Simulation summary

When ZnHgSeTe (space group R3m, no. 160) is calculated with CHGNet 0.3.0 (machine-learned potential) (remark: doubtful: it relaxed to a cell whose proportions differ from the given one's by over 8%), the V/N is 29.1 A^3/atom.

When SnPb3Ge2Si2 (space group Fmm2) is calculated with DFT-LDA, the V/N is 28.7 A^3/atom.

Measurements on SiC (F-43m) find a volume of 10.35 Å³/atom (diffraction). We ran DFT-LDA on zinc-blende carborundum and found that its V/N is 10.2 A^3/atom.

We ran PET-MAD-S 1.6+D3(BJ) (machine-learned potential) on BiSbSeTe2 (space group C2/m, no. 12) and found that its V/N is 31.7 A^3/atom.

In experiments on CdAg (Pm-3m), the volume is 18.46 Å³/atom (diffraction). When CdAg (space group P4/mmm) is calculated with vdW-DF-C09, the V/N is 18.1 A^3/atom.

We ran PBE+D3(BJ) on Ga2SeS (space group R3m) and found that its V/N is 23.1 A^3/atom.

We ran MACE-MPA-0 (machine-learned potential) on AlBaGe (space group P-6m2, no. 187) and found that its V/N is 28.5 A^3/atom.

In the lab, Ge (Fd-3m) shows a volume of 22.64 Å³/atom (298 K, diffraction). When diamond-cubic germanium is calculated with MACE-MPA-0 (machine-learned potential), the V/N is 23.4 A^3/atom.